scandium trifluoride (ScF3) (P63/m) by the learned potential PET-MAD, at its own relaxed structure and not DFT's -> volume per atom (ML potential) 10.93 Å3/atom, E_f (MLIP) -4.162 eV atom⁻¹, ΔE above competing phases (ML potential) 76 meV atom⁻¹ [experimental value: ScF3 (Pm-3m): volume 16.15 Å³/atom (300 K, diffraction), formation enthalpy -389.4 kcal/mol (298 K)]
silver copper sulfide (AgCuS) (P21/c) by the learned potential PET-MAD, at its own relaxed structure and not DFT's -> volume per atom (ML potential) 17.94 Å3/atom, E_f (MLIP) -0.145 eV atom⁻¹, ΔE above competing phases (ML potential) 37 meV atom⁻¹ [experimental value: AgCuS (Pmc21): volume 17.58 Å³/atom (13 K, diffraction)]